First-principles data

monoclinic Li<sub>2</sub>ThGeSe<sub>4</sub> (P2/m, monoclinic) by r2SCAN meta-GGA -> hole band mass in a direction inclined at 11° to [001] 0.19 m0, hole effective mass at 11° from the normal to the bc plane 0.71 m0, hole effective mass along the b axis 0.91 m0
tetragonal Pd<sub>2</sub>Pt<sub>5</sub>Al (I4/mmm, tetragonal) by r2SCAN meta-GGA -> unscreened Drude ħω_p 4.56 eV, smallest principal Drude plasma energy ħω_p 2.59 eV, lowest plasmon excitation energy 21.88 eV, −Re(ε)/Im(ε) at a wavelength of 633 nm 0.61, absorptance averaged over the solar spectrum in the opaque limit 28 %, visible light transmission (VLT) through a 10 nm film 16 %
TlMnGaF6 (P312) by r2SCAN+U -> electron density-of-states effective mass 0.35 m0, effective density of states in the conduction band at 300 K 5.2e+18 cm⁻³, CB1–CB2 separation within the CBM spin channel 2.26 eV, opposite-spin CB edge relative to the overall CB minimum 0.25 eV, hole mass 8.8 m0, hole density-of-states effective mass 6.3 m0
Heusler LuNi<sub>2</sub>Sn (Fm-3m, cubic) by r2SCAN meta-GGA -> formation energy per atom -0.5 eV atom⁻¹
orthorhombic Ti<sub>4</sub>ZnC<sub>2</sub> (Cmcm, orthorhombic) by r2SCAN meta-GGA -> Ti 3d partial density of states at the Fermi level per eV per Ti atom 0.72, Zn 3d partial density of states at the Fermi level per eV per Zn atom 0.028, C 2p partial density of states at the Fermi level per eV per C atom 0.063
Ag4Te3S8 (R-3m) by r2SCAN meta-GGA -> R at λ = 450 nm 48 %, R at λ = 550 nm 43 %, R at λ = 633 nm 42 %, R at λ = 650 nm 42 %
orthorhombic CuZn<sub>2</sub>Ga (Cmcm, orthorhombic) by r2SCAN meta-GGA -> hyperbolic bandwidth 0.00 eV, ⟨ε<sub>2</sub>^inter⟩ (800–2500 nm) 31
monoclinic CsNaCd<sub>3</sub>O<sub>4</sub> (Cm, monoclinic) by r2SCAN meta-GGA -> closest Cd–O contact distance 2.11 Å, closest Na–O contact distance 2.26 Å, closest Cs–O contact distance 3.19 Å
orthorhombic Ti<sub>6</sub>Ru<sub>5</sub>Ga (Immm, orthorhombic) by r2SCAN meta-GGA -> volume-normalised absorption cross-section of a small spherical particle in water over 400–700 nm 7.4 μm²/μm³, volume-normalised absorption cross-section of a small spherical particle in water over 700–1350 nm 3.0 μm²/μm³
tetragonal Y<sub>2</sub>Sc<sub>6</sub>O (I4/mmm, tetragonal) by r2SCAN meta-GGA -> modulus of hydrostatic compression 53.4 GPa
RbScTiBr6 (C2/c) by r2SCAN+U+rVV10 -> average electron effective mass 28.00 m0
monoclinic La<sub>6</sub>Pt<sub>2</sub>AsSe<sub>3</sub> (C2/m, monoclinic) by r2SCAN+rVV10 -> ⟨ε<sub>2</sub>^inter⟩ (800–2500 nm) 20
rhombohedral lutetium trichloride (R-3, rhombohedral) by r2SCAN+rVV10 -> energy separation ΔE to the next valence band 0.13 eV
orthorhombic MnFeSi (Pnma, orthorhombic) by r2SCAN meta-GGA -> g(E<sub>F</sub>) 0.29 per eV per atom
Y8Sn3Te4Se (R-3m) by r2SCAN+rVV10 -> stiffness coefficient c<sub>11</sub> 112 GPa, stiffness coefficient c<sub>12</sub> 32.1 GPa, stiffness coefficient c<sub>13</sub> 44.6 GPa, stiffness coefficient c<sub>33</sub> 97.4 GPa, stiffness coefficient c<sub>44</sub> 53.5 GPa, stiffness coefficient c<sub>14</sub> -19.3 GPa
monoclinic CsSnBrF<sub>2</sub> (Cm, monoclinic) by r2SCAN+SOC -> SOC-induced valence-band spin splitting 68 meV, magnitude of the conduction-band spin splitting 13 meV, spin-splitting parameter α of the conduction band 0.18 eV Å
double perovskite strontium copper tungstate by r2SCAN meta-GGA -> average volume per atom 12 Å³/atom; vs measured: volume = 12.40 Å³/atom (diffraction)
SrCo2GeAs (I4mm) by r2SCAN meta-GGA -> As 4s electron count per atom (filled states) 1.7, centroid of the occupied As 4s PDOS (E<sub>F</sub> = 0) -11.90 eV, As 4p electron count per atom (filled states) 4.0, centroid of the occupied As 4p PDOS (E<sub>F</sub> = 0) -4.10 eV
cubic CsNa<sub>4</sub>Hg<sub>3</sub>F<sub>12</sub> (Im-3, cubic) by r2SCAN meta-GGA -> Hg 5d partial density of states at the Fermi level per eV per Hg atom 1.67, F 2p partial density of states at the Fermi level per eV per F atom 0.83
monoclinic V<sub>9</sub>Mn<sub>2</sub> (C2/m, monoclinic) by r2SCAN meta-GGA -> R at λ = 450 nm 56 %, R at λ = 550 nm 60 %, R at λ = 633 nm 60 %, R at λ = 650 nm 60 %
monoclinic AcPuO<sub>5</sub>H (C2/c, monoclinic) by HSE06 hybrid DFT -> theoretical band-gap energy 2.6 eV
triclinic C<sub>3</sub>H<sub>7</sub>NO (P-1, triclinic) by r2SCAN+rVV10 shifted to the HSE06 gap -> refractive index at 589 nm for light polarized at 8° to b 1.49, n (λ = 589 nm, E at 17° to c) 1.62, refractive index for 589 nm light polarised at an angle of 24° to the a-axis 1.72
La8Si5ON14 (P-1) by r2SCAN meta-GGA -> formation energy per atom -1.7 eV atom⁻¹
monoclinic C<sub>8</sub>H<sub>16</sub>N<sub>2</sub>O<sub>6</sub>Zn (P2<sub>1</sub>/c, monoclinic) by r2SCAN+rVV10 -> stiffness coefficient c<sub>11</sub> 62.2 GPa, stiffness coefficient c<sub>12</sub> 15.3 GPa, stiffness coefficient c<sub>13</sub> 14.6 GPa, stiffness coefficient c<sub>22</sub> 38.9 GPa, stiffness coefficient c<sub>23</sub> 16.7 GPa, stiffness coefficient c<sub>33</sub> 29.1 GPa